With DFT (PBEsol), we obtain for the (100) surface of ferroelectric orthorhombic ZrO2 (film thickness 5.3 Å) (remark: doubtful: the cells may differ in a second way, such as a distortion that only some of them made, so their differences needn't come from the stated change) an avg. NN distance r_NN of 1.999 Å and a shortest interatomic distance of 1.994 Å.
Calculations on the (100) surface of Li2Mg (Cmcm) (12.2 Å film) with DFT (PBEsol) (remark: doubtful: it includes the strain energy of another functional's geometry) yield a surface energy σ of 0.64 J/m².
Calculations on Ni4GeSi3 (Pm) with DFT (PBE) yield a near-Fermi-level density of states (DOS, window half-width ≈ 0.4 eV) of 0.304 states/eV per atom.
With revPBE+D3(BJ), we obtain for an atomically thin sheet of Ga2 Se1 Te1 (P3m1, No. 156) (3-layer stack) (remark: doubtful) an electron affinity χ of 4.00 eV.
With DFT (PBEsol), we obtain for an atomically thin sheet of Hf3 Se8 Zr1 an electron affinity χ of 5.07 eV.
With PBE0@PBE, we obtain for the (001) surface of S2 Sn1 (Fd-3m, No. 227) (film thickness 10.6 Å) an electron affinity χ of 4.54 eV. As measured, S2 Sn1 (2H polytype, hexagonal layered, P-3m1) has an electron affinity of 4.16 eV (single crystal, (001) face, 300 K, IPES and XPS secondary electron cut-off).
With DFT (PBE), we obtain for neutral antisite cobalt on the nickel sublattice (Co_Ni) in Co2 Ni1 Si6 (P-3m1, No. 164) (36-atom supercell, referenced to the pure elements) a formation enthalpy of -0.10 eV.
With DFT (PBEsol), we obtain for Y3Si2I (P-3m1) a V/N of 26.2 A^3/atom.
With vdW-DF-C09, we obtain for an atomically thin sheet of Hf2 S3 Se3 Zr1 (Cm, No. 8) (number of layers: 1) a calculated E_g of 0.63 eV.
Calculations on Mg1 O2 Zn1 (P4/mmm, No. 123) with DFT-LDA yield a V/N of 9.2 A^3/atom.
Calculations on a neutral O vacancy in Fe2O3 (R-3c) (40-atom cell) with DFT (PBEsol) yield an average displacement of first-nearest-neighbor atoms away from the defect site of -0.082 Å and a greatest distance moved by any host atom of 0.113 Å.
Calculations on the (11-20) surface of wurtzite AlP (P63mc, No. 186) (film thickness 7.8 Å) with DFT (PBE) yield an ionization potential (IP) of 5.87 eV.
With RPBE, we obtain for the (11-20) surface of layered hexagonal AlN (P63/mmc) (9.9 Å film) (remark: doubtful: it includes the strain energy of another functional's geometry) a surface energy σ of 1.72 J/m².
With DFT (PBE), we obtain for indium at the tin position (In_Sn) in a sheet of O2 Sn1 (14.3% In-doped) a thickness t measured between outermost atomic centres of 2.032 Å, an average nearest-neighbor distance at the 6-coordinate dopant site of 2.185 Å and a relative change in area per atom of 1.239 %.
Calculations on gallium at the tin position (Ga_Sn) in Ge2 Si1 Sn1 (P3m1, No. 156) (1/9 substitution) with DFT-LDA yield a near-Fermi-level density of states (DOS, window half-width ≈ 0.4 eV) of 0.110 states/eV per atom.
Calculations on the (110) surface of Heusler FeCo2In (Fm-3m, No. 225) (film thickness 6.2 Å) with PW91 yield a total magnetic moment per atom of 1.35 μ_B/atom.
Calculations on tellurium at the phosphorus position (Te_P) in zinc-blende GaP (1/16 substitution) with DFT (PBE) yield a calculated largest E_g near the Fermi energy of 1.287 eV and a calculated highest occupied to lowest unoccupied eigenvalue gap of 0.000 eV. In the lab, undoped GaP (zinc blende, F-43m) shows a band gap of 2.26 eV (indirect).
With MACE-MPA-0 (machine-learned potential), we obtain for a neutral Hf interstitial in HfVN2 (P-6m2) (32-atom cell, from the pure elements) a formation enthalpy of 2.82 eV.
With PET-OMat-S (machine-learned potential), we obtain for the (11-20) surface of Hg4 Se1 Te4 Zn1 (R3m, No. 160) (film thickness 9.0 Å) a surface energy σ of 0.10 J/m².
Calculations on Al3 N6 Sc2 Y1 (P2/m, No. 10) with DFT (PBEsol) yield a ρ of 4.415 g/cc, an avg. NN distance r_NN of 2.056 Å, an a-axis lattice constant of 5.478 Å, a b lattice parameter of 3.082 Å, a unit-cell parameter c of 7.661 Å and a β angle of the conventional unit cell of 90.95 °.
With Buckingham (force field), we obtain for the (001) surface of TiO2-B (film thickness 12.5 Å) a surface energy σ of 1.04 J/m². Experiment gives TiO2 (rutile, P42/mnm) a mean surface energy of 2.2 J/m² (surface enthalpy).
With DFT (PBE), we obtain for HfZrTi2O8 (P2) a V/N of 13.0 A^3/atom.
With PET-OMat-S (machine-learned potential), we obtain for TaW2Si6 (Fmmm) a B_0 of 201 GPa.
Calculations on the (110) surface of ZrTiN2 (P4/mmm) (4.5 Å film) with rVV10 yield a WF of 3.08 eV.